Q: What does r²SCAN+D3(BJ) give for MgTl2S4 in No. 166?
A: The mean electron mass is 0.13 electron masses.

Q: What does OFR2 give for NbRhZn in I4mm?
A: The density of states within about 0.2 eV of the Fermi level is 0.675 states/eV per atom and the mean Fermi velocity is 2.852 10⁵ m/s.

Task: estimate the PBEsol result for VMo in Cmmm.
Answer: density of states within about 0.2 eV of the Fermi level 0.854 states/eV per atom, mean Fermi velocity 5.334 10⁵ m/s, shear modulus (Hill average) 83.26 GPa, Young's modulus (Hill average) 224.0 GPa, Poisson's ratio (Hill average) 0.345 and longitudinal speed of sound in a polycrystal 6.386 km/s

Task: estimate the MACE-MPA-0 (machine-learned potential) result for Ba4Cd2Bi3As in No. 8.
Answer: shear modulus (Hill average) 11.69 GPa, Young's modulus (Hill average) 30.18 GPa, highest zone-centre vibration of the computed cell 132.4 cm⁻¹, energy of mixing from Ba2CdBi2 and Ba2CdAs2 in the Cmc21 structure 2.758 meV/atom, Poisson's ratio (Hill average) 0.291 and longitudinal speed of sound in a polycrystal 2.521 km/s

Q: What does r²SCAN give for ordered Cs0.5Rb0.5Br in No. 187 (1 + 1 superlattice)?
A: The density is 3.498 g/cm³, the mean distance to the nearest neighbour is 3.531 Å, the lattice constant a is 4.876 Å, the lattice constant c is 8.719 Å, the mean distance from Cs to its 6 nearest neighbours is 3.622 Å and the mean distance from Rb to its 6 nearest neighbours is 3.501 Å.

Task: estimate the PET-MAD-S 1.6 (machine-learned potential) result for Fr2Na3I2Br3 in No. 12.
Answer: bulk modulus 14 GPa

Experiment gives unstrained AgGaTe2 (I-42d) a volume of 29.51 Å³/atom (diffraction).
Task: estimate the r²SCAN result for silver gallium ditelluride in No. 122 (-1.5% uniaxial strain along [110]).
Answer: volume 30.5 Å³ per atom

Task: estimate the r²SCAN+rVV10 result for HfTe2 in I4/mmm (remark: without LO-TO splitting).
Answer: top optical phonon 155 cm⁻¹

Q: What does WC give for calcium metaplumbate in No. 12?
A: The calculated smallest direct gap is 1.216 eV.

Q: What does r²SCAN+D3(BJ)-ATM give for Ba4AsBiO in I4mm?
A: The energy of formation is -1.77 eV per atom.

Task: estimate the r²SCAN-L result for YZn2Al2 in No. 139.
Answer: volume 18.0 Å³ per atom

Q: What does GFN1-xTB (tight binding) give for Ge3Si2C in P3m1?
A: The volume is 19.9 Å³ per atom.

Task: estimate the PBEsol result for Sn2GePb5 in R3m.
Answer: bulk modulus 35 GPa

Task: estimate the r²SCAN result for Al5N2P3 in No. 160.
Answer: lowest optical phonon at the zone centre (negative if imaginary) 79.43 cm⁻¹

Q: What does PBEsol give for Hf2InN in No. 160?
A: The resistivity at 300 K is 23.0 μΩ cm.

Q: What does HSE06 give for ordered Cs0.75Rb0.25I in No. 65?
A: The calculated band gap is 4.85 eV.

Q: What does PET-OMAD-S (machine-learned potential) give for TiAgAl6 in No. 123?
A: The energy of formation is -0.17 eV per atom.

Task: estimate the MS0 result for InB5P4As2 in P3m1.
Answer: energy of formation -0.29 eV per atom

Task: estimate the LDA result for LuScTe2BrCl in No. 25.
Answer: calculated smallest direct gap 0.642 eV

Task: estimate the r²SCAN result for Zn2Cd3In2S8 in No. 22.
Answer: mean distance from Cd to its 4 nearest neighbours 2.538 Å

Q: What does PET-MAD-S 1.6 (machine-learned potential) give for Nb4Rh4Ga2BiSb in I-4?
A: The volume is 18.8 Å³ per atom.

Task: estimate the HSE06 result for LaEuPo2 in No. 123.
Answer: volume 36.9 Å³ per atom

Experiment gives unstrained Se (chain-structured selenium, P3121) a highest zone-centre phonon of 236 cm⁻¹ (powder, Raman spectroscopy).
Task: estimate the rVV10 result for trigonal elemental selenium in No. 152 (-0.75% biaxial strain in the (10-10) plane) (remark: without LO-TO splitting).
Answer: top optical phonon 196 cm⁻¹

Task: estimate the PBEsol result for LaAg2Al2 in I4/mmm (+3% uniaxial strain along [110]) (remark: without LO-TO splitting).
Answer: top optical phonon 346 cm⁻¹